{"compound": "Co1 Fe4", "space_group": "C2/m, #12", "system": "(100) surface plane, d_slab = 3.5 Å", "method": "r2SCAN", "remark": "doubtful", "vacuum work function [eV]": 4.65}
{"compound": "wurtzite cadmium oxide", "space_group": "P6₃mc, #186", "system": "with -1% equibiaxial strain applied parallel to (0001)", "method": "r2SCAN0", "computed widest DOS gap near the Fermi level EF [eV]": 2.011, "computed energy of the lowest unoccupied state relative to the highest occupied state [eV]": 2.011, "experimental value": "unstrained CdO (Fm-3m): optical gap 2.3 eV"}
{"compound": "Mg4AlSb", "space_group": "R-3m", "system": "Li substituting for Mg (10-fold site), 1 in 16", "method": "PBE", "remark": "doubtful: it includes the strain energy of another functional's geometry", "substitution energy E_sub [eV]": -0.16}
{"compound": "Co3 Ni1 Si4", "space_group": "R3, #146", "system": "Au(Ni), on 1 of 4 sublattice sites", "method": "PBE", "mean density of states in a window of roughly ±0.4 eV centred on EF [states/eV per atom]": 0.372}
{"compound": "galena (PbS)", "space_group": "Fm-3m", "system": "(001) surface, 11.8 Å film", "method": "PET-MAD-S 1.6 (machine-learned potential)", "surface energy γ [J/m^2]": 0.16}
{"compound": "Hf1 La1 Na1 O6 Zr1", "space_group": "I4̄, #82", "method": "PBE", "computed energy gap [eV]": 3.80}
{"compound": "Sr2SeS", "space_group": "P4/mmm", "system": "(110) surface, 15.5 Å film", "method": "r2SCAN", "computed smallest valence-to-conduction band gap at the same k-point [eV]": 2.801}
{"compound": "rutile (titanium dioxide)", "system": "(100) surface plane, d_slab = 6.9 Å", "method": "revPBE", "electron affinity χ [eV]": 5.55, "experimental value": "TiO2 (rutile, P42/mnm): electron affinity 3.9 eV (approximate)"}
{"compound": "Ge1 Se1 Sn1 Te1", "space_group": "R3m, #160", "method": "PW91", "remark": "doubtful: the gap is so narrow that the bands may be inverted", "harmonic mean of the directional hole effective masses [m0]": 0.181}
{"compound": "RhSi", "space_group": "P21/c", "system": "(010) surface, 4.6 Å film", "method": "PET-MAD-S 1.6 (machine-learned potential)", "surface energy γ [J/m^2]": 1.63}
{"compound": "As1 Ga4 P2 Sb1", "space_group": "R3m, #160", "system": "Si(Sb), on 1 of 4 sublattice sites", "method": "PBEsol", "remark": "doubtful: the moment doesn't fit the electron count, so bands are partly filled on this k-mesh", "net spin magnetization integrated over the cell [μB]": 0.536, "largest local magnetic moment (spin contribution) [μB]": 0.086}
{"compound": "Ge2SSe", "space_group": "P21/m", "system": "sheet, 4 layers", "method": "LDA", "cleavage energy Ecl [J/m^2]": 0.45}
{"compound": "Li1 Nb1 S3", "space_group": "R3c, #161", "method": "HSE06@PBE", "computed smallest valence-to-conduction band gap at the same k-point [eV]": 1.887}
{"compound": "S4 Se1 Sn4 Te3", "space_group": "P3m1, #156", "system": "2D sheet, 1-layer", "method": "PBEsol", "remark": "doubtful: it includes the strain energy of another functional's geometry", "formation energy [eV/atom]": -0.21}
{"compound": "Nb1 O5 Ta1", "space_group": "Pmn2₁, #31", "method": "HSE06", "remark": "doubtful: it includes the strain energy of another functional's geometry", "mixing energy relative to Ta₂O₅ and Nb₂O₅ in the Pmmn structure [meV/atom]": 1.366}
{"compound": "Bi2SbGaTe6", "space_group": "Cm", "system": "sheet, 1 layer", "method": "LDA", "remark": "doubtful", "ionization potential (IP) [eV]": 5.30}
{"compound": "Ni1 Si4 Ti1", "space_group": "R3̄m, #166", "system": "Ge(Si) (7-fold site), on 1 of 16 sublattice sites", "method": "AM05", "remark": "doubtful: it includes the strain energy of another functional's geometry", "substitution energy E_sub [eV]": 0.36}
{"compound": "YNb2V4Sn6", "space_group": "C222", "method": "LDA", "remark": "doubtful: it includes the strain energy of another functional's geometry", "mixing energy relative to YNb₆Sn₆ and YV₆Sn₆ in the P6/mmm structure [meV/atom]": 18.49}
{"compound": "Ba1 F8 Sr3", "space_group": "R3̄m, #166", "system": "Na(Sr) (site 2 of 2), on 1 of 9 sublattice sites", "method": "PBEsol", "unit-cell parameter a [Å]": 4.155, "c [Å]": 40.42, "average distance from the dopant site to its 8 nearest neighbors [Å]": 2.548, "relative variation of the volume per atom [%]": -0.058}
{"compound": "MgCdZnTe3", "space_group": "P3m1", "system": "neutral Zn-on-Mg antisite (site 2 of 2), 48-atom cell", "method": "r2SCAN", "mean outward relaxation of the nearest neighbours around the defect [Å]": -0.102, "largest displacement of a host atom [Å]": 0.104}
{"compound": "lanarkite (Pb₂SO₅)", "method": "r2SCAN", "remark": "doubtful", "harmonic mean of the directional hole effective masses [m0]": 1.831}
{"compound": "C3 Ge1", "space_group": "P4̄m2, #115", "method": "PET-OMat-S (machine-learned potential)", "remark": "doubtful: the cell and its end members may not have kept one structure", "mixing enthalpy (reference states: C and Ge, both in space group Fd3̄m) [meV/atom]": 829.4}
{"compound": "Bi₂Se₃ (bismuth selenide)", "system": "2D sheet", "method": "WC", "electron affinity χ [eV]": 5.14}
{"compound": "cubic lead titanate", "method": "PBE", "atomic volume [Å^3/atom]": 12.5, "experimental value": "PbTiO3 (P4mm): volume 12.66 Å³/atom (90 K, diffraction)"}